DFT-LDA run on Co3Se4, (001)-cut slab, about 11 Å thick, with Te for the outermost Se finished: calculated E_g = 0.0 eV
HSE06@PBE run on SnPtS2Se2 [Pm] finished: calculated E_g = 0.8 eV
HSE06@PBE run on MgZn5O6 [P31m] finished: calculated E_g = 3.0 eV
HSE06 hybrid DFT run on MgCd2O3 [Cm] finished: calculated E_g = 1.6 eV
HSE06@PBE run on monoclinic ZnWO4 finished: calculated E_g = 4.7 eV
HSE06@PBE run on WSSe [R3m], sheet, 1 layer finished: calculated E_g = 2.3 eV [experiment: WSSe (R3m): optical gap 1.84 eV (film, 1 layer, photoluminescence band centre)]
TPSS run on Ge4Bi3SbSe10 [Pm] finished: calculated E_g = 0.3 eV
PBE+D3(BJ) run on ZnF2 [P6_222] finished: calculated E_g = 4.3 eV [experiment: ZnF2 (P42/mnm): band gap 7.0 eV]